niobium fluoride (NbF₄) (space group I4/mmm), uniaxial [100] strain of +1% by r2SCAN+rVV10 → lattice constant c 7.794 Å, density 4.309 g/cm³, mean distance to the nearest neighbour 1.942 Å, shortest distance from F to its first shell of neighbours 1.874 Å, longest distance from F to its first shell of neighbours 2.055 Å, mean transverse strain -0.042 %; vs measured: unstrained NbF4 (tetragonal, I4/mmm): a = 4.082, c = 8.161 Å, density 4.13 g/cm³ (X-ray density)
barium manganese antimonide (BaMn₂Sb₂) (space group I4/mmm), uniaxial [100] strain of +2% by GGA-PBEsol (remark: not the ground state) → lattice constant c 12.38 Å, density 6.563 g/cm³, mean distance to the nearest neighbour 2.834 Å, shortest distance from Sb to its first shell of neighbours 2.646 Å, longest distance from Sb to its first shell of neighbours 2.653 Å, mean transverse strain -0.731 %; vs measured: unstrained BaMn2Sb2 (I4/mmm): a = 4.418, c = 14.4 Å (powder, Guinier X-ray diffraction)
MgZn2In2O6 (space group R3m), +1% biaxial strain in the (11-20) plane by r2SCAN meta-GGA → lattice constant c 41.96 Å, density 5.649 g/cm³, mean distance to the nearest neighbour 2.005 Å, shortest distance from O to its first shell of neighbours 1.940 Å, longest distance from O to its first shell of neighbours 2.239 Å, strain normal to the (11-20) plane -1.013 %
Sc-Co-Ni compound Sc₅Co₄Ni (space group P4/mmm), uniaxial [100] strain of +1.6% by r2SCAN meta-GGA (remark: doubtful: two programs disagree under PBEsol) → lattice constant c 15.57 Å
scheelite SrWO4 (space group I41/a), +1.6% uniaxial strain along [110] by r2SCAN meta-GGA → lattice constant c 11.88 Å, density 6.289 g/cm³, mean distance to the nearest neighbour 1.917 Å, shortest distance from Sr to its first shell of neighbours 2.572 Å, longest distance from Sr to its first shell of neighbours 2.661 Å, mean transverse strain -0.467 %; vs measured: unstrained SrWO4 (scheelite, I41/a): density 6.35 g/cm³ (calculated from X-ray cell); unstrained SrWO4 (tetragonal, I41/a): a = 5.4, c = 11.9 Å
Ba2LaRuO6 (space group R-3), +2% uniaxial strain along [11-20] by HSE06 hybrid DFT (remark: not the ground state) → lattice constant c 14.57 Å, density 6.496 g/cm³, mean distance to the nearest neighbour 2.156 Å, shortest distance from Ba to its first shell of neighbours 2.776 Å, longest distance from Ba to its first shell of neighbours 3.230 Å, mean transverse strain -0.711 %
Pr-Ir-Pt compound PrIrPt (space group Imma), uniaxial [100] strain of -3% by GGA-PBEsol (remark: doubtful) → lattice constant c 7.692 Å, density 16.33 g/cm³, shortest distance from Ir to its first shell of neighbours 2.682 Å, mean transverse strain 0.924 %
Ta-Pd compound TaPd (space group P4/nmm), uniaxial [100] strain of +0.8% by r2SCAN meta-GGA → lattice constant c 6.056 Å, density 14.54 g/cm³, mean distance to the nearest neighbour 2.697 Å, shortest distance from Ta to its first shell of neighbours 2.697 Å, longest distance from Ta to its first shell of neighbours 3.314 Å, mean transverse strain -0.339 %
LaH₂Br (space group R3̄m) by HSE06+D3 (remark: doubtful: two programs disagree under rVV10) → lattice constant c 32.07 Å
NaZnSeH (space group R3̄m), biaxially strained by -1.5% in the (112̄0) plane by r2SCAN meta-GGA → lattice constant c 31.82 Å, density 3.911 g/cm³, mean distance to the nearest neighbour 2.087 Å, shortest distance from Se to its first shell of neighbours 2.466 Å, longest distance from Se to its first shell of neighbours 2.480 Å, strain normal to the (11-20) plane 0.898 %
CaCuO2 (space group P4/mmm), -2% uniaxial strain along [100] by r2SCAN meta-GGA → lattice constant c 3.171 Å, density 4.883 g/cm³, mean distance to the nearest neighbour 2.038 Å, shortest distance from Ca to its first shell of neighbours 2.458 Å, longest distance from Ca to its first shell of neighbours 2.502 Å, mean transverse strain 0.609 %; vs measured: unstrained CaCuO2 (P4/mmm): a = 3.853, c = 3.177 Å (powder)
Tl₂HgSiSe₄ (space group I4̄2m), biaxially strained by +3% in the (100) plane by HSE06 hybrid DFT → lattice constant c 6.990 Å, density 6.798 g/cm³, mean distance to the nearest neighbour 2.631 Å, shortest distance from Hg to its first shell of neighbours 2.739 Å, longest distance from Hg to its first shell of neighbours 2.739 Å, strain normal to the (100) plane -2.226 %; vs measured: unstrained Tl2HgSiSe4 (tetragonal, I-42m): a = 8.003, c = 6.688 Å, density 7.39 g/cm³ (X-ray density)